Simulation summary

According to HSE06, AgSmTe<sub>2</sub> in P-42<sub>1</sub>m (remark: 4f levels left out) has a computed minimum direct energy gap of 1.47 eV and a bandgap calculated with spin–orbit coupling (SOC) of 1.37 eV.

According to HSE06, Zr<sub>2</sub>Ba<sub>3</sub>S<sub>7</sub> in Cmcm has a computed minimum direct energy gap of 1.78 eV. In experiments on Zr2Ba3S7 (P42/mnm), the band gap is 1.28 eV (single crystal, 295 K, photoluminescence peak).

According to HSE06, BeCdTe<sub>2</sub> in Cc has a computed minimum direct energy gap of 2.72 eV.

At the HSE06 level, CaGa2O4 in Pna21 shows a computed minimum direct energy gap of 4.87 eV.

According to HSE06, Ta<sub>4</sub>ThS<sub>8</sub> in P6<sub>3</sub>/mmc has a computed minimum direct energy gap of 1.13 eV and a bandgap calculated with spin–orbit coupling (SOC) of 0.92 eV.

According to HSE06, Sb4TeSe5 in P21/c has a computed minimum direct energy gap of 1.42 eV and a bandgap calculated with spin–orbit coupling (SOC) of 1.19 eV.

At the HSE06 level, CdZn2Sn3O9 in P3c1 shows a computed minimum direct energy gap of 2.81 eV and a bandgap calculated with spin–orbit coupling (SOC) of 2.80 eV.

According to r2SCAN, Sn<sub>6</sub>Cu<sub>3</sub>Ir<sub>8</sub>Zr<sub>7</sub>Sc<sub>3</sub>Li<sub>4</sub>Sb<sub>4</sub> in Cm has a computed minimum direct energy gap of 0.40 eV.